Simulation summary

With r2SCAN, we obtain for a (10-12)-oriented surface of Zr2HfC3 (space group #164) (remark: on (10−12), with the saddle 0.41 eV below the gas) a barrier to splitting gaseous H2O in r2SCAN of 0.00 eV.
Calculations on ScCuBaS3 (space group #63) with HSE06 yield a calculated least direct gap of 1.99 eV and a calculated band gap with spin-orbit coupling of 1.76 eV. Experimentally, it has an optical gap of 2.06 eV (at an unstated temperature, by diffuse reflectance, on a powder) and a band gap of 2.06 eV (powder, diffuse reflection spectroscopy).
Calculations on the (100) surface of Fe2Ge3O8 (space group P43212) (on: cation) with r2SCAN+U yield an adsorption energy of NH3 on a metal or metalloid ion of -1.40 eV.
Calculations on the (010) surface of InAl2As3 (space group Cc) with RPBE yield an adsorption energy of H by RPBE of 0.65 eV.